r2SCAN run on Ti2Sn3O10 (Pca21) finished: incompressibility = 200 GPa
the bands' velocities (r2SCAN, with PBEsol's spin-orbit correction) run on CsZn2Sb2 (I4/mmm), spin-orbit: if heavy finished: ħω_p (r2SCAN, incl. any SOC correction) = 3.69 eV
Meep, on r2SCAN run on LiAlSi (Cmmm) finished: extinction ratio of the wire grid at 365 nm = 32.0 dB, wire grid polarizer transmission (365 nm) = 65 %
Boltzmann equation in the hybrid HSE06 run on TlBaLaSi3O9 (P-1) finished: wave-like tunneling fraction of κ_L at 300 K from the Boltzmann transport equation with HSE06 = 27.58 %, highest-to-lowest directional ratio of lattice thermal conductivity κ_l at 300 K obtained by solving the BTE with HSE06 = 1.62, LTC in the most thermally resistive direction at 300 K from the phonon Boltzmann equation at the HSE06 level = 0.71 W/(m·K), average frequency-normalised phonon broadening at 300 K at the HSE06 level = 3.2 %, average lattice thermal conductivity at 300 K from the Boltzmann transport equation (HSE06) = 0.96 W/(m·K)
r2SCAN run on BaZnSiO4 (Pna21) finished: V/N = 15 A^3/atom
r2SCAN run on Ruddlesden–Popper Sr3Ru2O7 (Ccce) finished: V/N = 13 A^3/atom; vs experiment: Sr3Ru2O7 (I4/mmm): volume 12.96 Å³/atom (diffraction)
r2SCAN+rVV10 run on InBi (P-6m2) finished: ρ_calc = 9.05 g/cm^3, decomposition energy (negative if stable) = 86 meV per atom, atomization energy per atom = 2.55 eV per atom, N(E_F) = 0.45 per eV per atom
r2SCAN linear response, Monte Carlo run on TiRuO4 (Cmmm), transition: Néel finished: Néel point calculated by the linear-response method = 211 K
r2SCAN run on ScNb4C4N (P4/nmm) finished: ρ_calc = 7.06 g/cm^3, decomposition energy (negative if stable) = 8 meV per atom, atomization energy per atom = 7.44 eV per atom, N(E_F) = 0.27 per eV per atom
r2SCAN run on Sr3MoO6 (P21/c) finished: ρ_calc = 5.32 g/cm^3, decomposition energy (negative if stable) = -18 meV per atom, atomization energy per atom = 5.68 eV per atom
r2SCAN+U run on Cu3Ta7O19 (P-1), (-111) surface finished: surface energy = 1.1 J m⁻²
r2SCAN run on Sr4Ni3H12 (Im-3m) finished: intermediate-to-maximum principal plasma frequency ratio = 0.91, solar absorptance α_s (flat surface) = 49 %, daylight transmittance at a film thickness of 200 nm = 20 %, negative of the ratio of the real to the imaginary part of the permittivity at 555 nm = 0.00, R at 555 nm = 6 %
r2SCAN+rVV10 run on HgGa2Si6Se2 (R-3m) finished: theoretical band gap = 1.0 eV
r2SCAN run on Sc3GaN(310) slab (Pm-3m) finished: surface energy = 1.8 J m⁻²
r2SCAN run on AlCrP2O2N4 (Pmc21), temperature: 300, grain: 20 (remark: without scattering by spins) finished: lattice contribution to the thermal conductivity at 300 K, maximized over direction (Boltzmann equation, r2SCAN functional) = 87.28 W/(m·K), average lattice thermal conductivity κ_L at 300 K without isotope scattering (Boltzmann transport equation, r2SCAN) = 59.06 W/(m·K), BTE-calculated LTC along the a axis at 300 K using r2SCAN = 87.28 W/(m·K), phonon thermal conductivity along b at 300 K from r²SCAN Boltzmann transport calculations = 32.43 W/(m·K), c-axis lattice thermal conductivity at 300 K from the Boltzmann transport equation with r2SCAN = 55.73 W/(m·K)
Boltzmann equation in PET-MAD, on a structure that the potential relaxed and DFT didn't run on TiSn7O16 (Cmmm), temperature: 300 finished: relative contribution of four-phonon processes to the scattering of heat-carrying modes at 300 K, from the Boltzmann transport equation with a machine-learned potential = 4.0 %, phonon mean free path at 50% cumulative lattice thermal conductivity at 300 K (BTE, machine-learning potential) = 67.3 nm, lattice thermal conductivity along the a axis at 300 K from the Boltzmann transport equation with a machine learning interatomic potential = 23.39 W/(m·K), lattice contribution to the thermal conductivity along b at 300 K (Boltzmann transport, ML interatomic potential) = 21.04 W/(m·K), c-axis lattice thermal conductivity at 300 K from the Boltzmann transport equation with a machine-learned potential = 28.07 W/(m·K)
r2SCAN run on NiSc6N4(110) slab (I4/mmm), without spin polarization finished: surface energy = 1.3 J m⁻²
vdW-DF-cx run on Cu2PaTe3 (Cmcm) (remark: the magnetic order is undecided) finished: maximum local magnetic moment = 0.86 μ_B, J_s = 0.08 T, absolute spin polarisation at the Fermi level = 87 %, energy gain of the FM state over the most stable alternative spin configuration = 4 meV per magnetic atom
r2SCAN run on Ti3B2N2 (R-3m) finished: enthalpy of formation = -1.6 eV per atom
HSE06 run on Ba3Ru2O10 (P-1) finished: theoretical smallest direct gap = 1.70 eV
r2SCAN run on Ba6N2Se3(01-12) slab (R-3c) (remark: may be polar) finished: surface energy = 0.6 J m⁻²
r2SCAN+rVV10 run on Ir4Sb9As3 (R3) finished: ρ_calc = 9.21 g/cm^3, decomposition energy (negative if stable) = 32 meV per atom, atomization energy per atom = 4.43 eV per atom
r2SCAN+U run on Cs3NiO3 (P21/c) finished: theoretical band gap = 1.5 eV
r2SCAN run on Mo2Re (P-3m1) finished: enthalpy of formation = 0.0 eV per atom
PBEsol run on Sr3LaO4 (Pm-3m), wavelength: 555, thickness: 200 finished: minimum plasma frequency over polarization directions = 3.78 eV, intermediate-to-maximum principal plasma frequency ratio = 1, width of the transparency window above the lowest plasmon = 0.23 eV, R at 555 nm = 6 %, negative of the ratio of the real to the imaginary part of the permittivity at 555 nm = 0.00, CIELAB lightness = 30
HSE06 run on AlTaO4 (I41md), temperature: 300 finished: lattice part of the thermal conductivity parallel to c at 300 K (Boltzmann transport theory, HSE06 hybrid DFT) = 10.31 W/(m·K); vs experiment: AlTaO4 (C2/m): thermal conductivity 3.9 W/(m K) (polycrystal, 94.5% dense, 298 K, laser flash with DSC heat capacity)
r2SCAN+D4 run on Sb5Te4 (P-3m1) finished: V/N = 31 A^3/atom
r2SCAN+U run on Ag2Ni3Mn3FePd(PO4)6 (C2) finished: enthalpy of formation = -2.0 eV per atom
HSE06 run on NaInSe2 (R-3m) finished: theoretical smallest direct gap = 2.12 eV
r2SCAN+U run on NiAu3O6 (C2/c) finished: incompressibility = 55 GPa
r2SCAN run on InWO4 (Pnma) finished: V/N = 17 A^3/atom
r2SCAN+U run on Ta2V4O9 (P-1) finished: magnetic moment = 0.0 μ_B/atom